{"compound": "ScAuGe", "space_group": "No. 186", "method": "PBEsol", "remark": "doubtful", "resistivity ρ at 300 K [μΩ-cm]": 53.6, "experimental value": "resistivity = 60 μΩ cm (polycrystal, 300 K)"}
{"compound": "Heusler ZrCu2Al", "method": "r2SCAN", "V/N [A^3/atom]": 14.9}
{"compound": "HfSiC2", "space_group": "R3m", "system": "+1.2% biaxial strain in the (0001) plane", "method": "PBE", "remark": "doubtful", "electron band mass [m₀]": 0.52}
{"compound": "AuCuSn2", "space_group": "No. 164", "method": "r2SCAN", "V/N [A^3/atom]": 20.6}
{"compound": "stishovite (SiO2)", "space_group": "No. 136", "system": "at 16 gigapascals", "method": "PET-OMAD-S (machine-learned potential)", "compression modulus [GPa]": 358, "experimental value": "SiO2 (stishovite, P42/mnm) at ambient pressure: bulk modulus = 313 GPa"}
{"compound": "marcasite-type FeSe2", "system": "under biaxial strain of -1.2% in the (100) plane", "method": "LDA", "computed E_gap [eV]": 0.21, "experimental value": "unstrained FeSe2 (Pnnm): band gap = 0.9 eV"}
{"compound": "MgZn3Se4", "space_group": "No. 8", "method": "PBEsol", "ΔH_f [eV per atom]": -0.79}
{"compound": "rhombohedral CuScO2", "method": "PBEsol", "remark": "without LO-TO splitting", "maximum zone-center phonon frequency (no LO-TO splitting) [cm^-1]": 693}